* ZrTiSi [I4/mmm]: RPA on RPBE's orbitals, for PBEsol's lowest face surface energy by the RPA 2.11 J/m²
* Li3Co4Al5 [P4/mmm]: r2SCAN mean surface energy of the equilibrium shape 0.96 J/m², share of the equilibrium shape on its main form of face 62 %, flatness of the equilibrium shape 3.32, elongation of the equilibrium shape 1, sphericity of the equilibrium shape 0.73
* kyanite-type Al2GeO5: r2SCAN density 4.43 g/cm³, energy above competing phases -12 meV/atom, cohesive energy 5.92 eV/atom
* MnO (100) [I-4m2]: r2SCAN surface energy 1.12 J/m²
* Pd3Pt3BeTe2 [P-62m], (10-10) surface, slab: large: the study of adsorption in BEEF-vdW (on RPBE's structures) spread of the adsorption energy of O over BEEF-vdW's ensemble 0.25 eV, spread of the adsorption energy of OH over BEEF-vdW's ensemble 0.18 eV, spread of the adsorption energy of O less that of OH over BEEF-vdW's ensemble 0.13 eV
* cubic Sc2O3: r2SCAN+rVV10 density-of-states mass of the electrons 1.13 mₑ, density-of-states mass of the holes 10.93 mₑ, electrons' least distance to the next band, among the states near their edge 0.45 eV, electron mass in the lightest direction 1.15 mₑ, electron mass in the heaviest direction 1.15 mₑ, distance from the electrons' edge to the other spin's 0.00 eV
* CsScO2 [R-3m]: r2SCAN shear modulus 58 GPa, Young's modulus 146 GPa
* NiGa [P6/mmm]: r2SCAN shear modulus 82 GPa, Young's modulus 207 GPa
* ZrRuB (201) [Pmma]: PBEsol work function 4.17 eV
* K2Cu2ThS4 [C2/m]: DD-r2SCANH with spin-orbit coupling calculated band gap 2.45 eV [lab value: band gap = 2.17 eV (optical measurement)]
* AgPbRu2O7 (011) [Imma]: r2SCAN surface energy 1.09 J/m²
* MgAl2Te4 [Pc]: r2SCAN+rVV10 bulk modulus 30 GPa
* Mg7Zn3Ni5O15 [P1]: HSE06 (remark: the magnetic order is undecided) largest atomic moment 1.68 μB, magnetisation 0.00 T, lead of parallel spins over the best other order -91 meV per magnetic atom
* Ca5Si2Sb [I4/mcm], V_Ca^{×}: r2SCAN change of the net moment by a vacancy -1.69 μB
* CuPt-ordered GaAlAs2 (01-18): r2SCAN surface energy 0.79 J/m²
* Ag2MgO2 [R-3m]: r2SCAN density 7.43 g/cm³, cohesive energy 3.82 eV/atom, states at Fermi level 0.472 per eV per atom